Computed values

When CsClF6 (R-3) is calculated with PBE0-1/3 (remark: without LO-TO splitting), the highest optical phonon frequency at Γ is 602 cm^-1.
When Nb4WC2N3 (P-6m2) is calculated with r²SCAN+SOC, the V/N is 10.9 Å^3/atom.
We ran r2SCAN on Sc2InAlN4 (R3m) and found that its density ρ is 5.470 g/cm^3, its mean nearest-neighbour distance is 2.193 Å, its unit-cell parameter a is 3.140 Å, its unit cell dimension c is 30.69 Å and its mean Al-site bond distance (CN = 6) is 2.127 Å.
We ran PBEsol+SOC on AuAg (P-3m1) (remark: doubtful: it includes the strain energy of another functional's geometry) and found that its formation energy from the elements is 0.00 eV atom⁻¹. Experimentally, Ag0.5Au0.5 (alloy, Fm-3m) has a formation enthalpy of -0.95 kcal/mol (solid solution).
When ordered Sc0.5Al0.5N (P-4m2) (at 4 GPa) is calculated with r2SCAN, the unit-cell parameter a is 3.236 Å, the unit cell dimension c is 4.631 Å, the density ρ is 3.422 g/cm^3, the mean nearest-neighbour distance is 1.954 Å, the smallest first-neighbour distance of scandium is 2.069 Å and the largest Sc–ligand distance in the first coordination shell is 2.069 Å.
We ran PBEsol on HfCoNiSi3 (R3m) (at 6 GPa) (remark: without LO-TO splitting) and found that its highest optical phonon frequency at Γ is 367 cm^-1.
We ran vdW-DF-C09 on 2H-BaNiO3 (P63/mmc) (-1.5% biaxial strain in the (10-10) plane) and found that its computed E_g (direct) is 1.006 eV.
When AgCu (R-3m) is calculated with HSE06, the formation energy from the elements is 0.10 eV atom⁻¹.
When KRbH2F4 (I422) is calculated with PET-MAD-S 1.6 (machine-learned potential), the elastic constant C44 is 10.22 GPa, the Voigt-Reuss-Hill Poisson ratio ν_VRH is 0.323, the longitudinal acoustic velocity (polycrystalline average) is 4.026 km/s, the transverse wave speed c_T in a polycrystalline solid is 2.058 km/s and the Debye temperature from elastic constants is 282.1 K.
When Cs2TaSCl5 (I4mm) is calculated with rev-vdW-DF2, the V/N is 30.1 Å^3/atom.
When RbCdIrI4Cl2 (C2) is calculated with PET-MAD-S 1.6 (machine-learned potential), the V/N is 37.3 Å^3/atom.
We ran HSE12 on RuPtP (F-43m) and found that its computed bandgap energy is 0.00 eV.
When SnPbSi2O8 (P2/m) is calculated with SOGGA, the computed E_g (direct) is 0.831 eV.
We ran PBEsol on ordered Cs0.25K0.75H (I4/mmm) and found that its V/N is 24.6 Å^3/atom.
When Al2Ga3N3O3 (Pmm2) is calculated with HSE06, the transverse wave speed c_T in a polycrystalline solid is 3.595 km/s and the Debye temperature from elastic constants is 523.1 K.
We ran HSE06 on CaSrGaSi (Amm2) (remark: doubtful) and found that its mean magnitude of the group velocity on the Fermi surface is 5.133 10⁵ m/s.
We ran PET-MAD-S 1.6 (machine-learned potential) on nickel oxide (NiO) (P4_2/mmc) and found that its V/N is 9.7 Å^3/atom. When NiO (Fm-3m) is measured, the volume is 9.08 Å³/atom (diffraction).
When MnRuP4 (P2/m) is calculated with PBEsol+SOC, the DOS near E_F (about ±0.2 eV) is 0.365 states/eV per atom, the largest atomic spin magnetic moment is 1.021 μ_B and the maximum magnitude of the site-projected orbital moment is 0.020 μ_B.
When BaTlSe6I (P-6m2) is calculated with r²SCAN+rVV10, the computed bandgap energy is 0.00 eV.
When LuSbI6 (C2) is calculated with RS-DDH, the computed bandgap energy is 3.44 eV.
We ran LDA on SnHfO3 (P2_1/m) (remark: doubtful) and found that its electron effective mass is 1.12 m0.
We ran SCAN0 on ordered Mg0.75Cd0.25O (Pmmm) and found that its computed E_g (direct) is 5.540 eV.
When TiSnS2Se2 (Pm) (at 6 GPa) is calculated with HSE06+D3(BJ), the DOS near E_F (about ±0.2 eV) is 0.090 states/eV per atom.
We ran vdW-DF3-opt1 on gold(III) bromide (AuBr3) (P-1) (at 4.5 GPa) and found that its computed E_g (direct) is 0.531 eV.
When TiPtCu (P-6m2) is calculated with PBEsol, the elastic constant C13 is 99.17 GPa, the elastic constant C33 is 351.3 GPa, the elastic constant C44 is 18.06 GPa, the direction-averaged Drude plasma frequency is 5.968 eV, the intraband plasma energy for polarisation parallel to the basal plane is 5.371 eV and the c-axis Drude plasma frequency is 7.011 eV.
We ran PBEsol on ordered Rb1.5K0.5S (P-4m2) and found that its computed bandgap energy is 1.99 eV.
We ran PBEsol on moissanite-6H (silicon carbide) (+3% biaxial strain in the (11-20) plane, other dimensions held) and found that its strain energy is 31.73 meV per atom and its mean in-plane normal stress in the tension-positive convention is 15.45 GPa.
When barium antimonate (BaSb2O6) (P4/mmm) (+2% biaxial strain in the (001) plane) is calculated with vdW-DF-C09, the V/N is 15.4 Å^3/atom. When unstrained BaSb2O6 (P-31m) is measured, the volume is 15.59 Å³/atom (294 K, diffraction).
We ran PBEsol on Zn5Se2Te3 (I-4m2) and found that its bulk modulus B is 55 GPa.
We ran PET-MAD-S 1.6 (machine-learned potential) on Cd6Se3Te2S (P31m) and found that its formation energy from the elements is -0.70 eV atom⁻¹.
We ran r2SCAN on ScTaB4 (P6/mmm) (on the lattice of ScVB4) and found that its phonon contribution to the basal-plane electrical resistivity at 300 K is 5.137 μΩ cm, its 300 K lattice-scattering resistivity along c is 8.957 μΩ cm, its electron-phonon coupling strength λ is 0.169 and its average distance an electron travels between collisions at 300 K is 34.04 nm.
When Ta5VC6 (P-3m1) is calculated with PET-OMat-S (machine-learned potential), the elastic constant C44 is 214.8 GPa, the Voigt-Reuss-Hill Poisson ratio ν_VRH is 0.256, the longitudinal acoustic velocity (polycrystalline average) is 6.502 km/s, the transverse wave speed c_T in a polycrystalline solid is 3.724 km/s and the Debye temperature from elastic constants is 555.9 K.